Calculated properties

We ran LDA on beta-Si₃N₄ (space group #176) (ε_[0001] = +1%, uniaxial) and found that its calculated minimum direct band gap is 4.219 eV. In the lab, unstrained Si3N4 (c (cubic), Fd-3m) shows a band gap of 4.8 eV.
We ran rev-vdW-DF2 on KPtO₆I (space group #149) (+1.5% biaxial (112̄0) strain at constant perpendicular cell length) and found that its calculated minimum direct band gap is 2.081 eV.
When SrInGeH (space group #156) (at the lattice parameters of SrInSnH) is calculated with LDA (VWN), the calculated minimum direct band gap is 0.223 eV.
We ran PBEsol on CaMg₂H₆ (space group #123) (under biaxial strain of +1.6% in the (110) plane) and found that its calculated minimum direct band gap is 2.163 eV.
We ran HSE06+D3(BJ) on AgZnCl3 (space group Cmc21) and found that its calculated minimum direct band gap is 3.931 eV and its hole eff. mass (directional harmonic avg.) is 2.369 m_e.
When BeCdSe2 (space group Cm) is calculated with HSE06, the calculated minimum direct band gap is 2.470 eV.
We ran HSE06 on CsBrCl₂ (space group #194) and found that its calculated minimum direct band gap is 3.883 eV.
We ran QSGW on ordered Mg₀.₂₅Zn₀.₇₅Se (space group #115) and found that its calculated minimum direct band gap is 3.562 eV.
When Al₃BAs₄ (space group #160) is calculated with HSE06, the calculated minimum direct band gap is 1.070 eV.
When α-SrSiO₃ (under biaxial strain of +2.4% in the (001) plane) is calculated with HSE06, the calculated minimum direct band gap is 6.370 eV.
When Pb3Hg2Se3Te2 (space group Cm) (on the lattice of Cd3Hg2Se3Te2) is calculated with HSE06, the calculated minimum direct band gap is 1.562 eV.
We ran HSE06 on GaAl₂P₂Sb (space group #119) (ε_[001] = -1.2%, uniaxial) and found that its calculated minimum direct band gap is 1.767 eV.
We ran HSE06 on MgCd₂Be₂Te₅ (space group #119) and found that its calculated minimum direct band gap is 2.457 eV.
We ran WC on MgAg₂SnTe₄ (space group #82) and found that its calculated minimum direct band gap is 0.151 eV.
When rock-salt NaF (space group #225) is calculated with PBEsol, the calculated minimum direct band gap is 6.244 eV. Experiment gives it a band gap of 11.6 eV (NaCl structure).
We ran LDA+SOC on CsK₂As (space group #225) and found that its calculated minimum direct band gap is 0.553 eV.
When BeZn₄Se₄Te (space group #8) is calculated with PBEsol, the calculated minimum direct band gap is 1.299 eV.
We ran r2SCAN on ordered Mg₀.₈Zn₀.₂Te (space group #160) and found that its calculated minimum direct band gap is 2.092 eV.
When Y₂CBr₂ (space group #166) (sheared by +2.4% between the [112̄0] and [0001] axes) is calculated with HSE06+D3, the calculated minimum direct band gap is 1.701 eV, the E(ε) − E(0) is 0.202 meV/atom and the shear stress σs is 0.108 GPa.
We ran HSEsol on BeHgGe₂As₄ (space group #121) (remark: doubtful) and found that its calculated minimum direct band gap is 0.237 eV.
We ran HSE06+D3(BJ) on GaAlSb₂S₆ (space group #160) and found that its calculated minimum direct band gap is 1.186 eV.
We ran HSE06 on Sr2As2O2S3 (space group C2/m) and found that its calculated minimum direct band gap is 1.976 eV.
We ran HSEsol on NaSrInF6 (space group P312) (at 10 GPa) and found that its calculated minimum direct band gap is 8.024 eV.
When ordered Ga₀.₂₅Al₀.₇₅N (space group #8) (under biaxial strain of -1.5% in the (001) plane) is calculated with HSE06, the calculated minimum direct band gap is 5.053 eV. Experiment gives Ga0.25Al0.75N (alloy, wurtzite, P63mc) a band gap of 5.25 eV (film, 300 K, deep-UV photoluminescence).